Within DFT (PBEsol), RuCoSi₄ [#166] (at a pressure of 1.5 GPa) is found to have an a-axis length of 3.731 Å, a cell parameter along the c axis of 20.16 Å, a mass density of 5.580 g cm⁻³, a mean nearest-neighbour (NN) spacing of 2.296 Å, a distance from silicon to the closest atom in its first coordination shell of 2.245 Å and a maximum distance from Si to its first-shell neighbors of 2.721 Å. Within DFT (PBE), Cu₃FeSi₄ [#146] is found to have an a-axis length of 6.754 Å, a cell parameter along the c axis of 7.579 Å, a mass density of 5.970 g cm⁻³, a mean nearest-neighbour (NN) spacing of 2.419 Å, a distance from iron to the closest atom in its first coordination shell of 2.381 Å and a maximum distance from Fe to its first-shell neighbors of 2.855 Å. Ti₃Hf₂Nb₃Si₈ [#25] was studied in DFT (PBE), where its a-axis length equals 3.640 Å, its b equals 7.595 Å, its cell parameter along the c axis equals 9.212 Å, its mass density equals 6.546 g cm⁻³ and its mean nearest-neighbour (NN) spacing equals 2.612 Å. Within DFT (PBEsol), AgAuRe₂O₈ [#82] is found to have an a-axis length of 5.392 Å, a cell parameter along the c axis of 11.17 Å, a mass density of 8.239 g cm⁻³ and a mean nearest-neighbour (NN) spacing of 1.863 Å. SrMnSi₂ [#139] (at a pressure of 4 GPa) was studied in DFT (PBE), where its a-axis length equals 3.751 Å, its cell parameter along the c axis equals 22.80 Å, its mass density equals 4.114 g cm⁻³ and its mean nearest-neighbour (NN) spacing equals 2.611 Å. TaPtS₄ [#10] was studied in r²SCAN+D3(BJ), where its a-axis length equals 5.659 Å, its b equals 3.511 Å, its cell parameter along the c axis equals 6.001 Å, its mass density equals 7.024 g cm⁻³, its mean nearest-neighbour (NN) spacing equals 2.422 Å and its angle between the a and c axes of the conventional cell equals 90.28 °. In₃GaSe₂S₂ [#156] (-1.5% (0001) biaxial strain) was studied in PBE+D3(BJ), where its a-axis length equals 3.820 Å, its cell parameter along the c axis equals 16.34 Å, its mass density equals 5.117 g cm⁻³, its mean nearest-neighbour (NN) spacing equals 2.540 Å, its distance from sulfur to the closest atom in its first coordination shell equals 2.418 Å and its maximum distance from S to its first-shell neighbors equals 2.521 Å. Bi₄Sb₂Te₅Se [#156] was studied in PBE+D3(BJ), where its a-axis length equals 4.346 Å, its cell parameter along the c axis equals 23.55 Å, its mass density equals 7.745 g cm⁻³ and its mean nearest-neighbour (NN) spacing equals 3.038 Å. Within DFT (PBEsol), SrAl₂ZrO₆ [#123] is found to have an a-axis length of 3.679 Å, a cell parameter along the c axis of 7.378 Å, a mass density of 5.467 g cm⁻³ and a mean nearest-neighbour (NN) spacing of 1.978 Å. Within r²SCAN+D3(BJ), NbW₃S₈ [#8] is found to have an a-axis length of 11.15 Å, a b of 6.440 Å, a cell parameter along the c axis of 6.317 Å, a mass density of 6.896 g cm⁻³, a mean nearest-neighbour (NN) spacing of 2.410 Å and an angle between the a and c axes of the conventional cell of 107.1 °. Pb₂SnS₃ [#164] (at a pressure of 2 GPa) was studied in DFT (PBE), where its a-axis length equals 4.162 Å, its cell parameter along the c axis equals 10.20 Å, its mass density equals 6.828 g cm⁻³, its mean nearest-neighbour (NN) spacing equals 2.932 Å and its average S-site bond length (6 nearest neighbors) equals 2.944 Å. CaHfPd₄P₄ [#12] (uniaxial strain ε = -1% along [010]) was studied in DFT (PBE), where its a-axis length equals 10.98 Å, its b equals 3.971 Å, its cell parameter along the c axis equals 8.350 Å, its mass density equals 7.555 g cm⁻³, its mean nearest-neighbour (NN) spacing equals 2.405 Å and its distance from palladium to the closest atom in its first coordination shell equals 2.323 Å. PbCdF₄ [#123] was studied in DFT (PBE), where its a-axis length equals 4.026 Å, its cell parameter along the c axis equals 5.819 Å, its mass density equals 6.965 g cm⁻³ and its mean nearest-neighbour (NN) spacing equals 2.443 Å. NdV₁₆Ga₁₂ [#160] was studied in DFT (PBE), where its a-axis length equals 13.56 Å and its cell parameter along the c axis equals 8.158 Å. Within DFT (r2SCAN), dolomite-type SrB₂SnO₆ is found to have an a-axis length of 4.961 Å, a cell parameter along the c axis of 16.84 Å, a mass density of 4.495 g cm⁻³ and a mean nearest-neighbour (NN) spacing of 1.562 Å. Experimentally, it has a = 4.941, c = 16.768 Å (diffraction). Within DFT (PBE), Hf3ZrN2 [Amm2] (-3% biaxial strain in the (001) plane) is found to have an a-axis length of 3.173 Å, a b of 7.337 Å, a cell parameter along the c axis of 7.767 Å, a mass density of 12.03 g cm⁻³, a mean nearest-neighbour (NN) spacing of 2.199 Å and a distance from hafnium to the closest atom in its first coordination shell of 2.169 Å. Within DFT (r2SCAN), In₂AsN [#115] (-3% (001) biaxial strain) is found to have an a-axis length of 3.810 Å, a cell parameter along the c axis of 5.753 Å, a mass density of 6.334 g cm⁻³, a mean nearest-neighbour (NN) spacing of 2.314 Å, a distance from indium to the closest atom in its first coordination shell of 2.231 Å and a maximum distance from In to its first-shell neighbors of 2.231 Å. Within DFT (PBEsol), GeSi3 [R3m] (-2% biaxial strain in the (0001) plane) is found to have an a-axis length of 3.811 Å, a cell parameter along the c axis of 19.21 Å, a mass density of 3.235 g cm⁻³, a mean nearest-neighbour (NN) spacing of 2.347 Å, a distance from silicon to the closest atom in its first coordination shell of 2.339 Å and a maximum distance from Si to its first-shell neighbors of 2.404 Å. Within DFT (PBE), Ni₃In₂S₂ [#166] (uniaxial strain ε = +3% along [0001]) is found to have an a-axis length of 5.396 Å, a cell parameter along the c axis of 14.05 Å, a mass density of 6.606 g cm⁻³, a mean nearest-neighbour (NN) spacing of 2.341 Å, a distance from sulfur to the closest atom in its first coordination shell of 2.175 Å and a maximum distance from S to its first-shell neighbors of 2.175 Å. In experiments on unstrained Ni3In2S2 (R-3m), a = 5.371, c = 13.563 Å (293 K, X-ray diffraction). Within DFT (PBE), Ta [#229] is found to have an a-axis length of 3.321 Å, a mass density of 16.40 g cm⁻³ and a mean nearest-neighbour (NN) spacing of 2.876 Å. In experiments on Ta (Im-3m), a = 3.31 Å (bcc) and the density is 16654 kg/m³, or 16.654 g/cm³ (bcc, 293 K). CaCuOS [#47] was studied in DFT (PBEsol), where its a-axis length equals 3.634 Å, its b equals 4.010 Å, its cell parameter along the c axis equals 4.395 Å, its mass density equals 3.933 g cm⁻³ and its mean nearest-neighbour (NN) spacing equals 2.228 Å. Within DFT (PBE), ZrAlB4 [Pmmm] is found to have an a-axis length of 3.112 Å, a b of 3.424 Å, a cell parameter along the c axis of 5.321 Å, a mass density of 4.729 g cm⁻³, a mean nearest-neighbour (NN) spacing of 1.990 Å and a distance from zirconium to the closest atom in its first coordination shell of 2.483 Å. NiSe [P42/mmc] was studied in DFT (r2SCAN), where its a-axis length equals 3.494 Å, its cell parameter along the c axis equals 6.069 Å, its mass density equals 6.172 g cm⁻³, its mean nearest-neighbour (NN) spacing equals 2.314 Å, its distance from nickel to the closest atom in its first coordination shell equals 2.314 Å and its maximum distance from Ni to its first-shell neighbors equals 2.314 Å. In experiments on NiSe (phase not stated), the density is 7.2 g/cm³ (300 K). 211 MAX phase V₂AlC (-2% (0001) biaxial strain) was studied in DFT (r2SCAN), where its a-axis length equals 2.829 Å, its cell parameter along the c axis equals 13.27 Å, its mass density equals 5.084 g cm⁻³, its mean nearest-neighbour (NN) spacing equals 2.177 Å, its distance from aluminum to the closest atom in its first coordination shell equals 2.714 Å and its maximum distance from Al to its first-shell neighbors equals 2.829 Å. As measured, unstrained V2AlC (211 MAX phase, P63/mmc) has a density of 4.82 g/cm³ (theoretical density from lattice parameters). As measured, unstrained V2AlC (P63/mmc) has a = 2.916, c = 13.13 Å. Within DFT (PBEsol), MnFe2PtNi8 [Pmm2] is found to have an a-axis length of 3.550 Å, a b of 3.556 Å, a cell parameter along the c axis of 10.59 Å, a mass density of 10.32 g cm⁻³ and a mean nearest-neighbour (NN) spacing of 2.471 Å. Within DFT (PBE), YbZnS₂ [#166] is found to have an a-axis length of 3.831 Å, a cell parameter along the c axis of 18.34 Å, a mass density of 6.468 g cm⁻³, a mean nearest-neighbour (NN) spacing of 2.648 Å, a distance from zinc to the closest atom in its first coordination shell of 2.604 Å and a maximum distance from Zn to its first-shell neighbors of 2.604 Å. Within DFT (r2SCAN), Mg2ZnO3 [P-6m2] is found to have an a-axis length of 3.475 Å, a cell parameter along the c axis of 12.71 Å, a mass density of 4.046 g cm⁻³, a mean nearest-neighbour (NN) spacing of 2.007 Å, a distance from magnesium to the closest atom in its first coordination shell of 2.007 Å and a maximum distance from Mg to its first-shell neighbors of 2.130 Å. Na3ClI2 [P-3m1] (+1.5% biaxial strain in the (0001) plane) was studied in DFT (PBE), where its a-axis length equals 4.486 Å, its cell parameter along the c axis equals 10.71 Å, its mass density equals 3.189 g cm⁻³, its mean nearest-neighbour (NN) spacing equals 3.111 Å, its distance from iodine to the closest atom in its first coordination shell equals 3.225 Å and its maximum distance from I to its first-shell neighbors equals 3.225 Å. Within DFT (r2SCAN), Pt₃In₇ [#229] is found to have an a-axis length of 9.517 Å, a mass density of 10.70 g cm⁻³ and a mean nearest-neighbour (NN) spacing of 2.796 Å. As measured, it has a = 9.427 Å (293 K, diffraction). SbCoO₃ [#99] (at a pressure of 6 GPa) was studied in DFT (PBEsol), where its a-axis length equals 3.618 Å, its cell parameter along the c axis equals 3.986 Å, its mass density equals 7.277 g cm⁻³ and its mean nearest-neighbour (NN) spacing equals 1.916 Å. ZrHf₂TiO₈ [#21] was studied in DFT (PBE), where its a-axis length equals 5.597 Å, its b equals 10.44 Å, its cell parameter along the c axis equals 5.605 Å, its mass density equals 6.328 g cm⁻³ and its mean nearest-neighbour (NN) spacing equals 2.018 Å. Within DFT (PBEsol), ScNbSi₂ [#31] (+2.4% (010) biaxial strain) is found to have an a-axis length of 3.747 Å, a b of 6.746 Å, a cell parameter along the c axis of 5.251 Å, a mass density of 4.855 g cm⁻³, a mean nearest-neighbour (NN) spacing of 2.549 Å and a distance from silicon to the closest atom in its first coordination shell of 2.447 Å.